Computed values

Compound  Symmetry  Case  Theory  Remark  Result  measured
strontium hafnium oxide (SrHfO3)  #62  -  DFT (PBEsol)  -  calculated density 7.740 g/cm3; average nearest-neighbor distance 2.162 Å; unit-cell edge length a 5.780 Å; cell length b 8.126 Å; lattice parameter c 5.739 Å; shortest distance between hafnium and a neighbouring atom 2.077 Å  density = 7.6 g/cm³ (orthorhombic perovskite), a = 5.765, b = 8.134, c = 5.752 Å (powder, neutron diffraction, on the paper's own axes)
Cd3SSe2  #156  -  DFT (PBE)  -  calculated density 5.113 g/cm3; average nearest-neighbor distance 2.625 Å; unit-cell edge length a 4.320 Å; lattice parameter c 10.59 Å; avg. NN distance at the Cd site (4 neighbors) 2.647 Å  -
RuCo2 intermetallic  #12  -  DFT (PBE)  -  calculated density 10.18 g/cm3; average nearest-neighbor distance 2.517 Å; unit-cell edge length a 11.08 Å; cell length b 2.585 Å; lattice parameter c 5.114 Å; β (conventional cell) 102.8 deg  -
ScSnSbS4  #119  -  DFT (PBEsol)  -  calculated density 4.297 g/cm3; average nearest-neighbor distance 2.608 Å; unit-cell edge length a 5.432 Å; lattice parameter c 10.83 Å; avg. NN distance at the Sc site (6 neighbors) 2.646 Å  -
hafnium tantalum nitride (HfTaN2)  #129  -  DFT (PBE)  -  calculated density 14.29 g/cm3; average nearest-neighbor distance 2.207 Å; unit-cell edge length a 3.166 Å; lattice parameter c 8.985 Å; avg. NN distance at the Ta site (6 neighbors) 2.239 Å  -
purple plague (AuAl2)  Fm-3m  -  DFT (PBEsol)  -  calculated density 7.711 g/cm3; average nearest-neighbor distance 2.599 Å; unit-cell edge length a 6.001 Å; avg. NN distance at the Al site (4 neighbors) 2.599 Å  density = 7.5 g/cm³ (C1), a = 6 Å (face-centred cubic)
ordered In0.25Ga0.75Sb  #38  -  DFT (PBEsol)  doubtful  calculated density 5.593 g/cm3  -
Cd2HgZnTe4  P3m1  P3m1 order with 10% unlike pairs  r2SCAN meta-GGA  -  calculated density 6.176 g/cm3; average nearest-neighbor distance 2.770 Å; unit-cell edge length a 4.549 Å; lattice parameter c 30.04 Å  -
BaHg intermetallic  #221  under biaxial strain of +1% in the (001) plane  DFT (PBE)  -  calculated density 7.413 g/cm3; average nearest-neighbor distance 3.664 Å; smallest first-neighbour distance of mercury 3.664 Å; largest Hg–ligand distance in the first coordination shell 3.664 Å; relative change in the (001) interplanar spacing -0.641 %  -
RuCo  R-3m  -  DFT (PBEsol)  not the ground state  calculated density 11.21 g/cm3; average nearest-neighbor distance 2.540 Å; unit-cell edge length a 2.578 Å; lattice parameter c 12.35 Å; avg. NN distance at the Ru site (12 neighbors) 2.559 Å  -
MnB2  P6/mmm  -  DFT (PBE)  not the ground state  calculated density 5.581 g/cm3; average nearest-neighbor distance 1.906 Å; unit-cell edge length a 2.988 Å; lattice parameter c 2.945 Å; avg. NN distance at the Mn site (12 neighbors) 2.268 Å  density = 5.3 g/cm³, a = 3.009, c = 3.039 Å
tin copper oxide (SnCu5O6)  #156  -  DFT (PBE)  -  calculated density 5.811 g/cm3; average nearest-neighbor distance 1.987 Å; unit-cell edge length a 3.276 Å; lattice parameter c 16.37 Å; avg. NN distance at the Sn site (4 neighbors) 2.152 Å  -